Calculated properties

Formula  Space group  Case  observed  Theory  Remark  Calculated bandgap energy [eV]
LaAgO2  R-3m  +2% uniaxial strain along [0001]  -  HSE06@PBE  -  4.21
HgMgAsBr  R3m  -  -  hybrid DFT (HSE06)  -  0.64
ZrTiNb2N4  C2/m  -1% uniaxial strain along [100]  -  AM05  -  0.00
ordered WGe0.5Si0.5O4  I-4  -  -  DFT-PBEsol  -  0.00
CdMgSTe  R3m  +3% biaxial strain in the (10-10) plane, other dimensions held  -  HSE06@PBE  -  1.21
SnMn2W  Fm-3m  (001) biaxial strain, ε = +3.6%  -  DFT (r2SCAN)  -  0.00
PtHfS2Se2  P3m1  -1% axial strain in the [1-100] direction  -  PBE0@PBE  doubtful: the step to a band edge, which was taken from another method's bands, may not hold here  1.83
Cu2FCl  P4/mmm  pressurized to 4 GPa  -  DFT-PBEsol  -  0.00
GeC  P63/mmc  -  -  HSE06@PBE  -  1.58
MoTiN  I-4m2  -  -  LAK  -  0.00
rutile TiO2  -  -0.75% axial strain in the [001] direction  unstrained TiO2 (rutile, P42/mnm): band gap 3.03 eV  hybrid DFT (HSE06)  -  3.41
In2GaAlO6  R3  +2% biaxial strain in the (0001) plane  -  HSE06@PBE  -  3.53
Ca2SbPO6  Fm-3m  -  -  DFT-PBE  -  1.98
AlGaInN3  P3m1  -  -  PBE0  -  2.62
OsMg2H6  Fm-3m  (111) biaxial strain, ε = +1.5%  -  DFT-PBE  -  3.32
ordered MgS0.5Se0.375Te0.125  P3m1  -  -  DFT (r2SCAN)  -  1.91
VNbTaSi6  P2  -  -  DFT (r2SCAN)  -  0.00
CdZnS2  P-4m2  +2.25% biaxial strain in the (001) plane, other dimensions held  -  DFT-PBEsol  -  1.27
Cd3Bi2S2Cl8  C2/m  -  -  HSE06@PBE  -  3.71
1T-TiSe2  P-3m1  -3.6% biaxial strain in the (0001) plane  unstrained TiSe2 (1T, normal (undistorted) phase, P-3m1): band gap 0.08 eV (single crystal, ARPES)  DFT (LDA)  -  0.00
ordered SnS1.25Se0.75  Cm  Cm chemical order, 46% hetero-pairs  SnS1.25Se0.75 (alloy, P-3m1): optical gap 1.71 eV (300 K, piezoreflectance)  HSE06@PBE  -  1.28
ordered In0.5Al0.5As0.5Sb0.5  P3m1  +1% axial strain in the [11-20] direction  -  WC  -  0.00
Pb2RbAsBr2  P-6m2  -  -  HSE03  -  0.39
ordered W1.5Mo1.5BP  Amm2  (001) biaxial strain, ε = +2%  -  DFT-PBEsol  -  0.00